Simulation summary

Within Tersoff (force field), trigonal ordered Ge0.625Si0.375 (#156) (at 1 GPa) is found to have an atomic volume of 21.4 A^3/atom.
tetragonal VNb2TaO10 (#81) (-2.4% biaxial strain in the (001) plane) was studied in MACE-MPA-0 (machine-learned potential), where its atomic volume equals 14.1 A^3/atom.
InGaO3 (C2/m) (at 16 GPa) was studied in MACE-MPA-0 (machine-learned potential), where its atomic volume equals 10.8 A^3/atom. As measured, InGaO3 (P63/mmc) at ambient pressure has a volume of 11.42 Å³/atom (diffraction).
rock-salt scandium monoantimonide was studied in RPBE, where its atomic volume equals 26.1 A^3/atom. As measured, it has a volume of 25.05 Å³/atom (diffraction).
Within PBEsol, monoclinic SiGe2N4 (#11) is found to have an atomic volume of 11.9 A^3/atom.
tetragonal Al2CuPt (#99) was studied in PET-OMat-S (machine-learned potential), where its atomic volume equals 14.6 A^3/atom.
Within optB88-vdW, rhombohedral bismuth oxyselenide (Bi2O2Se) (#166) is found to have an atomic volume of 20.6 A^3/atom. Experiment gives Bi2O2Se (I4/mmm) a volume of 18.49 Å³/atom (diffraction).
rhombohedral GaYSc3N5 (#160) was studied in PBE, where its atomic volume equals 11.8 A^3/atom.
cubic FeGaO3 (#221) was studied in SevenNet-0 (machine-learned potential), where its atomic volume equals 11.1 A^3/atom.
Within PBEsol, monoclinic W3VGe2Si6 (#8) (+2% biaxial strain in the (100) plane) is found to have an atomic volume of 14.0 A^3/atom.
rhombohedral Al2Sc5N7 (#166) (+1% uniaxial strain along [0001]) was studied in PET-MAD-S 1.6 (machine-learned potential), where its atomic volume equals 10.5 A^3/atom.
Within PET-OMat-S (machine-learned potential), monoclinic ordered Mg0.75Zn0.25S (#12) is found to have an atomic volume of 17.6 A^3/atom.
orthorhombic GeSc2Se2Te2 (#44) was studied in rev-vdW-DF2, where its atomic volume equals 26.7 A^3/atom.
Sc3In2AlN6 (C2/m) (-2.4% biaxial strain in the (001) plane) was studied in PBEsol, where its atomic volume equals 10.9 A^3/atom.
Within PBE+U, orthorhombic AlSmEu2 (#74) is found to have an atomic volume of 33.2 A^3/atom.
rhombohedral ordered MnHgS1.5Se0.5 (#160) was studied in MACE-MPA-0 (machine-learned potential) (remark: not the ground state), where its atomic volume equals 25.6 A^3/atom.
TiTa3Mo4 (Cmm2) (+0.5% biaxial strain in the (010) plane) was studied in EAM (force field), where its atomic volume equals 16.7 A^3/atom.
Within LDA, aluminium (Al) is found to have an atomic volume of 15.8 A^3/atom. Experimentally, it has a volume of 16.60 Å³/atom (diffraction).
zinc-blende silver(I) chloride (+1% uniaxial strain along [110]) was studied in PET-OMAD-S (machine-learned potential), where its atomic volume equals 25.5 A^3/atom. Experimentally, unstrained AgCl (Fm-3m) has a volume of 21.33 Å³/atom (diffraction).
orthorhombic PbGeSi (#74) was studied in RPBE, where its atomic volume equals 30.0 A^3/atom.
cubic double perovskite OsNaBa2O6 was studied in PBE, where its atomic volume equals 14.6 A^3/atom. Measurements on OsNaBa2O6 (Fm-3m) find a volume of 14.23 Å³/atom (diffraction).
Within SevenNet-0 (machine-learned potential), cubic antiperovskite MgCNi3 (-0.8% biaxial strain in the (001) plane) is found to have an atomic volume of 11.0 A^3/atom.
zinc-blende aluminium phosphide (#216) was studied in PBEsol, where its atomic volume equals 20.5 A^3/atom.
nickel (Ni) was studied in PBEsol, where its atomic volume equals 10.4 A^3/atom. When Ni (Fm-3m) is measured, the volume is 10.94 Å³/atom (diffraction).